DFT results

zinc metasilicate (R32, #155); DFT (PBE); unit-cell edge length a: 4.970 angstrom; lattice parameter c: 12.90 angstrom
MgBe3O4 (I-42m, #121), Ga_{Mg}, 1/8 substitution; MACE-MPA-0 (machine-learned potential); ΔE_sub: 1.83 eV
vacancy-ordered double perovskite cesium hexaiodostannate, Cs_{i}[0], 36-atom cell, μi = μi(pure element); DFT (PBE); formation enthalpy: -1.81 eV
AlInScN3 (P3m1, #156); SevenNet-0+D3(BJ) (machine-learned potential); atomic volume: 10.8 Å^3/atom
ScGaO3 (R3c); r2SCAN meta-GGA; atomic volume: 10.6 Å^3/atom
TaMoN2 (P3m1), neutral Mo-on-Ta antisite (site 2 of 2), 32-atom cell; DFT (PBEsol); electronic density of states near the Fermi level (within about 0.4 eV): 0.321 states/eV per atom
hcp strontium(10-10) surface, 10.9 Å thin film; PET-OMat-S (machine-learned potential); surface energy: 0.28 J/m^2
AlNb2C MAX phase (P63/mmc, #194); DFT (PBE); atomic volume: 14.6 Å^3/atom
PtMnS4, two-dimensional crystal; DFT (PBE); EA: 5.49 eV
ordered AlP0.5Sb0.5 (P-4m2, #115), Sb_{P}[0], 32-atom cell, μi = μi(pure element); PET-OMat-S (machine-learned potential); formation enthalpy: 0.78 eV
GeSi2(010) surface (Imm2, #44), 11.8 Å film with H-terminated surfaces; PBE+rVV10L; calculated Eg^dir: 0.942 eV
BZO (Imma, #74); DFT (PBE); calculated band gap: 3.25 eV [experimental value: BaZrO3 (cubic perovskite, Pm-3m): band gap 4.8 eV (powder, UV-visible spectroscopy)]
InGaAs2 (P3m1), (11-20) surface, 8.4 Å film; PET-OMat-S (machine-learned potential); surface energy: 0.39 J/m^2
Sn2Ni3Sb2(001) surface (C2/m, #12), 15.1 Å thin film; DFT (PBEsol); electron work function: 4.22 eV
ordered Ga0.5Al0.5Sb (Cm, #8), Al_{Ga}[0], biaxial ε∥ = -1.5% on (11-20), 32 atoms/cell; DFT (PBE); average outward movement of the atoms coordinating the defect site: 0.005 angstrom; largest host-atom relaxation distance: 0.011 angstrom
Zn2Li2PAs (R3m, #160); HSE06 hybrid DFT; calculated band gap: 1.76 eV
SrZrAg2Ga2 (Imm2), (100) surface, 8.6 Å film; DFT (PBE); mean NN distance: 2.739 angstrom; film thickness t from the outermost nuclear positions: 6.806 angstrom; minimum interatomic distance: 2.581 angstrom
ZnAl2Se4 (I-4); DFT (PBE); direction-averaged hole mass mh (harmonic mean): 0.428 m₀
Bi4PO4Cl (C2/m), (010) surface, 5.8 Å film; DFT (PBE); mean NN distance: 2.320 angstrom; film thickness t from the outermost nuclear positions: 4.117 angstrom; minimum interatomic distance: 2.132 angstrom
ZnHgSeTe (P3m1, #156); Stillinger-Weber (force field); c44: 20.05 GPa; polycrystalline Poisson's ratio ν (Hill average): 0.346; polycrystalline longitudinal sound velocity: 3.380 km s⁻¹; transverse sound velocity vt of the polycrystalline aggregate: 1.642 km s⁻¹; Debye temperature from elastic constants: 181.5 K
TaSiAs(100) surface (P4/nmm, #129), 5.2 Å thin film; r2SCAN+rVV10 (remark: doubtful: it includes the strain energy of another functional's geometry); surface energy: 2.36 J/m^2
Pt2STeSe2 (P3m1, #156); DFT-LDA; atomic volume: 20.0 Å^3/atom
InLuO3 (R-3, #148); DFT (PBEsol); ΔEf: -2.61 eV atom⁻¹
NaCl-type cadmium sulphide(001) surface, 13.6 Å thin film; DFT (PBE) (remark: doubtful: it includes the strain energy of another functional's geometry); surface energy: 0.23 J/m^2
L12 FePd3 (Pm-3m); PET-OMat-S (machine-learned potential); atomic volume: 14.7 Å^3/atom
Ga4Ba7As9 (Pmmn, #59), V_{As}[0] (site 5 of 5), 40 atoms per supercell; DFT (PBEsol); electronic density of states near the Fermi level (within about 0.4 eV): 0.121 states/eV per atom
Al4As3P (Pm-3m); DFT (PBEsol); crystallographic density Dx: 4.294 g cm⁻³; mean NN distance: 2.600 angstrom; unit-cell edge length a: 5.200 angstrom; average distance from As to its 6 nearest neighbors: 2.600 angstrom; average distance from P to its 6 nearest neighbors: 2.600 angstrom
shandite (Pb2Ni3S2), -1.5% biaxial strain in the (0001) plane; DFT (PBEsol); unit-cell edge length a: 5.467 angstrom; lattice parameter c: 13.70 angstrom [experimental value: unstrained Pb2Ni3S2 (R-3m): a = 5.591 Å (powder X-ray diffraction)]
RbCsGeF6(110) surface (F-43m, #216), 9.5 Å thin film; SevenNet-l3i5 (machine-learned potential); surface energy: 0.15 J/m^2
AlLiSi2O6 (C2/c, #15); DFT (PBE) (remark: doubtful: it includes the strain energy of another functional's geometry); ΔEf: -2.74 eV atom⁻¹ [experimental value: formation enthalpy -3046 kJ/mol, or -3.1573 eV/atom (α-spodumene, 298 K)]
ordered Ge0.25Si0.75(11-20) surface (P3m1, #156), 7.7 Å film with H-terminated surfaces; HSE06 hybrid DFT; calculated Eg^dir: 2.753 eV
HgCd3SeS3 (Pm, #6); PBE+D3; direction-averaged hole mass mh (harmonic mean): 0.181 m₀